Calculated properties

We ran PBEsol on Al1 Ru7 [P2/m] and found that its theoretical bandgap is 0.00 eV. We ran HSEsol on Sr4PBiS [I4mm] (at 3 GPa) and found that its theoretical bandgap is 1.17 eV. When Pt2HfGe2 [I4/mmm] is calculated with MN12-SX, the theoretical bandgap is 0.00 eV. When Mn1 Pd1 Sb4 [P2/m] (moments alternating up-down-up-down) is calculated with PBEsol, the theoretical bandgap is 0.00 eV. We ran r2SCAN+SOC on Nb2TaVGe2 [Immm] (on the lattice of Zr2TaVGe2) and found that its theoretical bandgap is 0.00 eV. When B1 Ga3 In1 P5 [R3m] (under biaxial strain of -0.75% in the (11-20) plane) is calculated with HSE06, the theoretical bandgap is 0.93 eV. When ordered In0.75Ga0.25As [Amm2] is calculated with HSE06, the theoretical bandgap is 0.61 eV. In experiments on In0.75Ga0.25As (alloy, F-43m), the band gap is 0.57 eV (13 K, photoluminescence). When Ti6C5Se [C2/m] is calculated with PBEsol, the theoretical bandgap is 0.00 eV. We ran evGW0@r2SCAN on Cl8 Ge3 [F-43c] (pressurized to 4 GPa) and found that its theoretical bandgap is 6.64 eV. We ran HSE06 on body-centered cubic silicon [Im-3m] and found that its theoretical bandgap is 0.00 eV. In the lab, Si (adamantine, Fd-3m) shows a band gap of 1.12 eV (300 K). When Cd1 O3 Sn2 [P4mm] is calculated with HSE06+D3(BJ), the theoretical bandgap is 0.62 eV. When Na3LiGa4C4 [P-6m2] is calculated with SCAN+rVV10 (remark: doubtful: the gap is so narrow that the bands may be crossed or inverted), the theoretical bandgap is 0.13 eV.